Formula  Symmetry  Case  Functional  Remark  Calculated band gap [eV]  experimental value
RbNa2NbO4  P21/m, #11  -  HSE06  -  5.34  -
CaHfGeO5  C2/c, #15  -  DD-r2SCANH with spin-orbit coupling  -  7.06  -
SrTa2O6  C2/c, #15  -  DD-r2SCANH with spin-orbit coupling  -  5.87  SrTa2O6 (Pnma): band gap 4.4 eV (powder, diffuse-reflection absorption spectroscopy)
ordered Ga0.5Al0.5Sb  P-4m2, #115  -  G0W0 with spin-orbit coupling  -  1.02  -
Li2ZnSnS4  Pc, #7  start: r²SCAN  GW (G0W0 from r2SCAN)  -  3.99  band gap 2.87 eV (powder, diffuse reflectance)
HfGeVO6  P2/c, #13  -  r2SCAN+U  -  1.56  -
BaSnS2  P21/c, #14  -  HSE06  -  2.31  band gap 2.4 eV (monoclinic)
V5Ge  P42/mmc, #131  -  r²SCAN  -  0.00  -
Y2GaTe  Cmcm, #63  -  HSE06  -  0.00  -
Ga2TeS2  Cc, #9  -  HSE06  -  1.50  -
Gd3FeO6  Cmc21, #36  -  r2SCAN+U  -  3.22  -
MnVO4  Imma, #74  -  HSE06  -  2.55  -
AuCu3-type YbIn3  -  -  r²SCAN  -  0.00  -
Zr6AgIn  Fm-3m, #225  -  r²SCAN  -  0.00  -
MnPt12In3  P4/mmm, #123  -  r²SCAN  -  0.00  -
ordered In0.75Al0.25N  Pmn21, #31  -  r²SCAN  -  0.97  -
Na4AgF5  Immm, #71  -  HSE06  -  3.68  -
ErAgTe2  P-421m, #113  -  HSE06  4f levels left out  1.41  -
anti-Ruddlesden–Popper Ca4As2O  -  -  r²SCAN  -  1.58  -
ordered Cd0.2Zn0.8S  R3m, #160  -  HSE06  -  2.75  Cd0.2Zn0.8S (alloy, F-43m): band gap 3.25 eV (film, 190 nm, optical absorption)
Cs2AgScCl6  Fm-3m, #225  -  HSE06  -  4.92  -
Li5AsSe4Br2  Amm2, #38  -  HSE06  -  2.13  -
Sb2OTe2  P4/nmm  -  HSE06+D3  -  0.00  -
Na4GaAl2Ge3O12Br  Cc  -  r²SCAN  -  4.42  -
SmB3O6  C2/c, #15  -  HSE06  4f levels left out  7.45  -
ordered Mg0.75Zn0.25O  I4/mmm, #139  -  HSE06  -  4.43  -
Mg2Si2SbP3  C2, #5  -  G0W0 with spin-orbit coupling  -  1.82  -
TiO  Fm-3m  -  PBEsol  -  0.00  -
CuNi3O6  P-1  -  r2SCANh  -  0.36  -
CuSc5S8  F-43m  -  an optimally tuned hybrid with spin-orbit coupling  -  2.36  -
Li3SbS4  Pmn21, #31  -  DD-RSH-CAM with spin-orbit coupling  -  4.42  -
Na2Ca2(CO3)3  Amm2, #38  start: r²SCAN  GW (G0W0 from r2SCAN)  -  8.23  optical gap 6.05 eV (powder, UV cutoff edge in diffuse reflectance)